{"formula": "α-germanium monoselenide", "case": "2D slab, number of layers: 4", "xc": "HSE06@PBE", "ionization energy [eV]": 4.79, "experimental value": "GeSe (orthorhombic (GeS-type, Pnma)): ionisation energy 5.47 eV (photoemission)"}
{"formula": "In3GaTe4", "sg": "Pm", "case": "sheet, 2 layers", "xc": "r2SCAN+D3(BJ)", "mean electron effective mass [m_e]": 0.18}